## SnGe₂S₃ (P3m1), (11-20)-oriented surface, 5.8 Å film
PBE results
remark: doubtful: it includes the strain energy of another functional's geometry
surface energy σ: 0.27 J m-2

## MoB₄ (Immm), (110)-oriented surface, 12.6 Å film
revPBE results
remark: doubtful: it includes the strain energy of another functional's geometry
surface energy σ: 1.83 J m-2

## tetrataenite (NiFe), (101)-oriented surface, 12.3 Å film
LDA results
work function φ: 5.04 eV

## HfVO₄, (010) film, about 13 Å thick ({110} on the underlying tetragonal axes), with S for the outermost O
HSE06 results
calculated bandgap: 0.00 eV

## ordered GaP₀.₈Sb₀.₂ (Imm2), (100)-oriented surface, 6.0 Å film
PBEsol results
calculated min. direct gap: 0.624 eV

## AgCl (R-3m), substitutional sulfur impurity at the chlorine site, under +2.4% of biaxial strain in the (111) plane, 1 in 16
PBE+D3(BJ) results
energy of substitution: 1.38 eV

## ordered Ge₀.₄Si₀.₆ (C2/m)
WC results
calculated largest energy gap near the Fermi level: 0.393 eV
calculated ε(lowest unoccupied) − ε(highest occupied): 0.393 eV

## MgV₂O₆ (C2/m), (110)-oriented surface, 6.4 Å film
PBE+U results
valence band maximum below the vacuum level: 7.25 eV

## 4H-Ag, (0001)-oriented surface, 7.3 Å film
r2SCAN results
work function φ: 4.44 eV
experiment: Ag (Fm-3m): work function 4.7 eV (photoelectric)

## TaNiAl₂ (I-4m2), (100)-oriented surface, 5.7 Å film
PW91 results
remark: doubtful: it includes the strain energy of another functional's geometry
surface energy σ: 1.90 J m-2

## RuCoNi (P3m1), (11-20) surface, 3.8 Å film
vdW-DF-cx results
remark: doubtful: it includes the strain energy of another functional's geometry
surface energy σ: 3.25 J m-2

## MnFe₆ (C2/m), (100)-oriented surface, 4.4 Å film
PBEsol results
remark: doubtful: it includes the strain energy of another functional's geometry
surface energy σ: 3.41 J m-2

## Cs₂LiVO₄ (Cmc2₁)
r²SCAN+rVV10 results
remark: doubtful: it includes the strain energy of another functional's geometry
E_f: -2.53 eV atom⁻¹

## ordered W₀.₅Mo₀.₅Se₂ (Pmma), sheet, 1 layer
r²SCAN+D3(BJ) results
E_vac − E_CBM: 3.83 eV

## PtCuSn₂ (Pnnm)
LDA results
remark: doubtful: it includes the strain energy of another functional's geometry
E_f: -0.38 eV atom⁻¹

## Be₂Cu (Fd-3m), substitutional nickel impurity at the copper site, 1 in 8
PBE results
energy of substitution: -0.69 eV

## MgZnO2 (P3m1), (11-20) surface, 9.8 Å film
PBEsol+D3(BJ) results
calculated min. direct gap: 2.196 eV
experiment: MgZnO2 (alloy, P63mc): band gap 4.5 eV (film)

## double perovskite Ba₂CoWO₆, neutral cobalt self-interstitial, 30-atom cell, from the pure elements
PBEsol results
remark: doubtful
formation energy E_f: 4.16 eV

## ordered KCl₀.₈Br₀.₂ (R-3m), (11-20)-oriented surface, 6.8 Å film
PBE results
valence band maximum below the vacuum level: 5.46 eV

## Mg₃STe₂ (P3m1), substitutional chlorine impurity at the tellurium site (site 1 of 2), 1 in 8
LDA results
calculated largest energy gap near the Fermi level: 1.204 eV
calculated ε(lowest unoccupied) − ε(highest occupied): 0.000 eV

## SnSb₂Se₂Te₂ (R3m), substitutional lithium impurity at the tin site, 1 in 4
vdW-DF-C09 results
calculated ε(lowest unoccupied) − ε(highest occupied): 0.000 eV

## TaNbO5 (P21/m), (010) surface, 9.6 Å film
r2SCAN results
valence band maximum below the vacuum level: 6.45 eV

## ZrSSe (R3m), sheet, 1 layer
PBE+D3(BJ) results
cleaving energy: 0.42 J m-2

## defect stannite ZnIn₂Se₄, (101)-oriented surface, 15.3 Å film
PET-MAD-S 1.6+D3(BJ) (machine-learned potential) results
surface energy σ: 0.65 J m-2

## TiAlO₃ (R3c), (11-20)-oriented surface, 7.4 Å film
PBEsol results
work function φ: 3.84 eV

## HfNbC₂ (P-6m2), (11-20)-oriented surface, 9.6 Å film
LDA results
calculated bandgap: 0.00 eV

## Ge₃C (R3m)
LDA results
lattice parameter a: 3.574 Å
unit cell dimension c: 18.04 Å

## InGa₂Al₂P₅ (Imm2)
SevenNet-0+D3(BJ) (machine-learned potential) results
lowest zone-center optical phonon frequency (negative if imaginary): 55.73 cm-1

## Ga₂Al₃As₄Sb (R3m)
PBEsol results
lattice parameter a: 4.080 Å
unit cell dimension c: 50.06 Å
density: 4.430 g/cm3
avg. NN distance r_NN: 2.473 Å
shortest interatomic distance: 2.453 Å

## Cd₂ZrTiO₆ (R3)
GW (G₀W₀@PBE) results
calculated bandgap: 3.55 eV

## Na₂TaNbO₆ (P4/mmm)
PBEsol results
mean electronic dielectric constant ε_∞: 5.696
mean long-wavelength refractive index: 2.387

## KSnP (P6₃mc), neutral tin monovacancy, 24-atom cell, from the pure elements
r2SCAN results
formation energy E_f: 2.79 eV